According to DFT-PBEsol, In2N5Sc2Y in C2/m, monoclinic (remark: without LO-TO splitting) has a highest Γ-point phonon frequency of 575 cm⁻¹.
According to PET-MAD-S 1.6 (machine-learned potential), wurtzite carborundum (+1% uniaxial strain along [11-20]) has a κ_l,avg (300 K) of 426.4 W/(m·K), a lattice thermal conductivity perpendicular to the c axis at 300 K of 447.6 W/(m·K), a c-axis κ_lat at 300 K of 383.9 W/(m·K) and an orientation-averaged phonon thermal conductivity at 300 K for isotopically pure material of 467.1 W/(m·K). When SiC (6H, P63mc) is measured, the thermal conductivity is 4.9 W/(cm K), or 490 W/(m K) (single crystal, in the basal plane, 300 K, n-type, N impurity 1e17 per cm3, longitudinal heat flow). When unstrained SiC (6H, P63mc) is measured, the thermal conductivity is 5 W/(cm K) and the thermal conductivity is 273 W/(m K) (single crystal, along c, 300 K, semi-insulating).
At the PBE0 level, BiFeTe in P2_1/c, monoclinic (remark: doubtful: the cells may differ in a second way, such as a distortion that only some of them made, so their differences needn't come from the stated change) shows a lowest q = 0 optical phonon frequency ν_opt (minus sign if imaginary) of 70.77 cm⁻¹.
According to DFT-r2SCAN, BeCdSi2As4 in I-4 has a lowest q = 0 optical phonon frequency ν_opt (minus sign if imaginary) of 78.52 cm⁻¹.
According to PET-OMAD-S+D3(BJ) (machine-learned potential), ordered Mg0.25Cd0.25Zn0.5S in I-42m, tetragonal (-0.75% uniaxial strain along [110]) has an average volume per atom of 21 Å^3/atom.
According to DFT-r2SCAN, MoRuTaV in P4mm, tetragonal has a lowest q = 0 optical phonon frequency ν_opt (minus sign if imaginary) of 128.9 cm⁻¹.
According to DFT-HSE06, ordered Al0.25In0.75P in P-43m, cubic (-3% uniaxial strain along [111]) has a computed minimum direct energy gap of 1.971 eV. As measured, Al0.25In0.75P (alloy, P63mc) has a band gap of 2.05 eV (nanostructure, 300 K, cathodoluminescence).
According to DFT-r2SCAN, NbNiSi in I4/mmm, tetragonal (on the lattice of ZrNiSi) has a bulk resistivity × MFP, c direction of 11.04 10⁻¹⁶ Ω m².
According to r2SCAN+D3(BJ), HfSe6TiZr in P312, trigonal has an a of 6.407 Å, a unit-cell parameter c of 6.138 Å, a mass density of 6.023 g/cm³ and a mean nearest-neighbour distance of 2.598 Å.
At the v2-sregTM level, ordered Mg0.25Hg0.5Zn0.25Te in P3m1, trigonal (on the lattice of CdHg2ZnTe4) shows a computed minimum direct energy gap of 0.383 eV.
At the DFT-PBEsol level, CaInZn2 in P4/mmm, tetragonal (on the lattice of CaAu2In) shows a D(E) averaged from about 0.2 eV below to about 0.2 eV above E_F of 0.522 states/eV per atom, an average band velocity magnitude at E_F of 7.709 10⁵ m/s, a free-carrier plasma energy averaged over all directions of 7.528 eV, a ħω_p,ab of 7.132 eV, a free-carrier plasma energy in the c direction of 8.263 eV and an orientationally averaged ρλ figure of merit of 8.394 10⁻¹⁶ Ω m².
According to DFT-PBEsol, Ag4BaLa in F-43m, cubic has an average volume per atom of 23 Å^3/atom.